Zn4B6O13 (I-43m): theory against experiment

Lattice thermal conductivity at 300 K. In the lab it is 30 W/(m K) (thermal conductivity, 298 K). Calculations give 28.81 W/(m K) with Boltzmann equation in PET-MAD, on a structure that the potential relaxed and DFT didn't, by the Boltzmann equation in a learned potential.